When monoclinic Cs<sub>2</sub>CaThO<sub>4</sub> (No. 10) is calculated with r2SCAN, the magnetization M is 0.00 μB/atom.
When monoclinic N<sub>5</sub>S<sub>5</sub>Cl (No. 15) is calculated with r2SCAN+D4, the theoretical bandgap energy is 1.50 eV.
We ran r2SCAN+rVV10 on orthorhombic Cs<sub>2</sub>Se (No. 43) and found that its heat of formation is -1.24 eV atom⁻¹.
When orthorhombic SnBr<sub>2</sub> (No. 58) is calculated with r2SCAN, the magnetization M is 0.00 μB/atom.
We ran r2SCAN+U on rhombohedral KNiAsO<sub>4</sub> (No. 148) and found that its volumetric mass density is 3.81 g/cc.
When tetragonal Nb<sub>4</sub>SiTe<sub>4</sub> (No. 124) is calculated with r2SCAN+rVV10, the volume is 29.7 A^3/atom.
When tetragonal MgBeCl<sub>4</sub> (No. 82) is calculated with PBE, the heat of formation is -1.65 eV atom⁻¹.
When monoclinic Co<sub>3</sub>O<sub>3</sub>(OH) (No. 6) is calculated with r2SCAN+U, the volume is 9.4 A^3/atom.
When monoclinic MoSb<sub>2</sub>O<sub>6</sub> (No. 7) (spin polarization neglected) is calculated with r2SCANh, the volume is 14.2 A^3/atom. Measurements on MoSb2O6 (P-1) find a volume of 14.04 Å³/atom (diffraction).
We ran r2SCAN on Ca2Be2ZrN4 (P-1) and found that its magnetization M is 0.00 μB/atom.
When Fe2USi2 (I4/mmm) is calculated with PBE, the magnetization M is 0.00 μB/atom.
We ran r2SCAN+rVV10 on trigonal Pa<sub>2</sub>ZrO<sub>6</sub>S (No. 164) and found that its heat of formation is -3.53 eV atom⁻¹.
When triclinic Mg<sub>2</sub>In<sub>2</sub>Te<sub>5</sub> (No. 1) is calculated with PBE, the volumetric mass density is 4.64 g/cc, the E<sub>hull</sub> (compound itself excluded from the hull) is 16 meV per atom and the cohesion energy is 2.75 eV atom⁻¹.
When PdICl (Pc) is calculated with HSE06, the theoretical bandgap energy is 1.16 eV.
We ran r2SCAN+rVV10 on Rb2PoBr6 (Fm-3m) and found that its magnetization M is 0.00 μB/atom.
When Y2O2S (P63/mmc) is calculated with r2SCAN, the volume is 16.5 A^3/atom.